Computed values

When TiTaNb5Ru7 in Amm2 is calculated with PET-OMat-S (machine-learned potential), the ΔEf is -0.28 eV atom⁻¹.
When CoNi2Si6 in Immm, orthorhombic (+2.25% biaxial strain in the (001) plane) is calculated with GGA-PBEsol, the unit cell dimension a is 3.864 Å, the length of lattice vector b is 5.470 Å, the unit-cell edge length c is 11.15 Å, the ρ is 4.859 g/cm^3, the mean distance to the closest neighbouring atom is 2.316 Å and the shortest Si–X distance (X in the first shell) is 2.303 Å.
When Ga4PAs2Sb in Pmm2, orthorhombic is calculated with PET-OMAD-S (machine-learned potential) (remark: without LO-TO splitting), the top zone-centre optical mode is 345 cm-1.
We ran GGA-PBEsol on CO2 (carbon dioxide) in P6222, hexagonal and found that its conduction-band effective mass is 1.17 m_e.
When Ca2TiSnO6 in I4/m, tetragonal (on the lattice of Pb2TiSnO6) is calculated with GGA-PBEsol, the computed lowest direct band-gap energy E_dir is 2.656 eV.
We ran MACE-MPA-0 (machine-learned potential) on PbGe2Se3 in Immm (remark: without LO-TO splitting) and found that its top zone-centre optical mode is 158 cm-1.
When Zr2GeSiO8 in I-4, tetragonal (-3% biaxial strain in the (001) plane, other dimensions held) is calculated with GGA-PBEsol, the E_strain is 36.90 meV per atom and the ⟨σ∥⟩ (tension positive) is -20.82 GPa.
When LiOs2AgO6 in R32, rhombohedral is calculated with PET-OMat-S (machine-learned potential), the elastic modulus C44 is 88.02 GPa, the Poisson's ratio νH in the Hill approximation is 0.323, the longitudinal acoustic velocity (polycrystalline average) is 5.515 km/s, the isotropic aggregate VS is 2.821 km/s and the elastic Debye temperature θD is 422.9 K.
When HfTiC2 in Pmmn, orthorhombic is calculated with PBEsol+D3(BJ), the V/N is 10.9 A^3/atom.
We ran r2SCAN+D3(BJ) on Al4TeSeS2 in P3m1 (+1% biaxial strain in the (0001) plane) and found that its V/N is 25.0 A^3/atom.
When Zn7S5Se2 in I-4m2, tetragonal (+2.25% shear strain between [001] and [100]) is calculated with GGA-PBEsol, the computed energy gap is 1.68 eV.
We ran PET-OMAD-S (machine-learned potential) on ZnSiN2 in R3m (-1.6% biaxial strain in the (0001) plane) and found that its E_strain is 7.029 meV per atom and its ⟨σ∥⟩ (tension positive) is -6.765 GPa.
When TaReMo2P4 in Pmm2, orthorhombic is calculated with MACE-MPA-0 (machine-learned potential), the ΔEf is -0.60 eV atom⁻¹.
When Ca3Au8 in Im-3m (at 4.5 GPa) is calculated with SCAN, the computed energy gap is 0.00 eV.
We ran GGA-PBEsol on Li2ClBr in Amm2, orthorhombic and found that its ΔEf is -1.68 eV atom⁻¹.
We ran GGA-PBEsol on HfZrO4 (HZO) in I41/a, tetragonal (-1.2% uniaxial strain along [001]) and found that its conduction-band effective mass is 0.77 m_e.
When a nanosheet of TiSiTe (on the lattice of ZrSiTe) is calculated with GGA-PBEsol, the DOS within ~0.2 eV of EF is 0.407 states/eV per atom.
When WMo in Cmme, orthorhombic (+1.6% biaxial strain in the (001) plane) is calculated with EAM (force field), the E_strain is 12.10 meV per atom and the ⟨σ∥⟩ (tension positive) is 7.459 GPa.
When Li3SiC2 in Imm2, orthorhombic is calculated with HSE06@PBE, the computed energy gap is 1.82 eV.
When ScIn2GaO6 in R3 is calculated with TPSS (remark: doubtful: it includes the strain energy of another functional's geometry), the ΔEf is -2.16 eV atom⁻¹.
When ReTaAs3 in Cm is calculated with GGA-PBE, the DOS within ~0.2 eV of EF is 0.362 states/eV per atom.
When TiPtNi2Si4 in Pm, monoclinic is calculated with GGA-PBEsol, the ρ is 7.056 g/cm^3, the mean distance to the closest neighbouring atom is 2.331 Å, the unit cell dimension a is 5.049 Å, the length of lattice vector b is 3.511 Å, the unit-cell edge length c is 6.447 Å and the conventional unit-cell parameter β is 103.3 degrees.
We ran r²SCAN on AgCu3Ni2Sn2 in Pmm2, orthorhombic (+1.5% uniaxial strain along [100], other dimensions held) and found that its mean distance to the closest neighbouring atom is 2.641 Å, its shortest Ag–X distance (X in the first shell) is 2.734 Å and its longest Ag–X distance (X = first-shell neighbor) is 2.863 Å.
When K2BiCPO7 in P21/m is calculated with GGA-PBEsol, the unit cell dimension a is 5.855 Å, the length of lattice vector b is 7.112 Å, the unit-cell edge length c is 9.803 Å, the ρ is 3.598 g/cm^3, the mean distance to the closest neighbouring atom is 1.700 Å and the conventional unit-cell parameter β is 91.12 degrees.
We ran GGA-PBEsol on CoPt2NiAl4 in I4mm (+2% biaxial strain in the (001) plane, other dimensions held) (remark: doubtful) and found that its E_strain is 11.20 meV per atom.
We ran GGA-PBE on HfTi3O8 in Cm, monoclinic (-2.25% biaxial strain in the (001) plane) and found that its direction-averaged hole mass mh (harmonic mean) is 1.526 m_e and its ⟨σ∥⟩ (tension positive) is -5.951 GPa.
We ran MACE-MPA-0 (machine-learned potential) on In2GaAl2P5 in Cm (+1.5% biaxial strain in the (100) plane) and found that its E_strain is 4.811 meV per atom and its ⟨σ∥⟩ (tension positive) is 2.204 GPa.
When B1 lithium hydride (-2% biaxial strain in the (001) plane) is calculated with GGA-PBEsol, the min. optical phonon freq. at Γ (imag. as negative) is 574.0 cm-1, the average high-frequency dielectric constant is 4.795, the isotropically averaged refractive index n(λ → ∞) is 2.190 and the linear birefringence (e-ray index minus o-ray index) is 0.055. When unstrained LiH (Fm-3m) is measured, the refractive index is 1.9847 (at 589.2 nm, 298 K, prism refraction). When unstrained LiH (NaCl type, Fm-3m) is measured, the electronic permittivity is 3.6 (infrared reflectivity oscillator fit).
We ran GGA-PBE on Tl2BrI in P4/mmm, tetragonal (remark: doubtful) and found that its conduction-band effective mass is 0.21 m_e.
We ran GGA-PBE on Zn2SiO4 in I-42d and found that its unit cell dimension a is 7.123 Å, its unit-cell edge length c is 6.518 Å, its ρ is 4.476 g/cm^3, its mean distance to the closest neighbouring atom is 1.751 Å, its shortest O–X distance (X in the first shell) is 1.655 Å and its longest O–X distance (X = first-shell neighbor) is 1.655 Å. As measured, it has a = 7.007, c = 6.464 Å (diffraction structure refinement). As measured, Zn2SiO4 (willemite, R-3) has a density of 4 g/cm³.
We ran revTPSS on Y4SiO8 in C2/m, monoclinic (at 1.5 GPa) (remark: doubtful) and found that its direction-averaged hole mass mh (harmonic mean) is 4.202 m_e.
When KLaHf2O6 in P4/mmm, tetragonal is calculated with GGA-PBEsol, the V/N is 13.6 A^3/atom.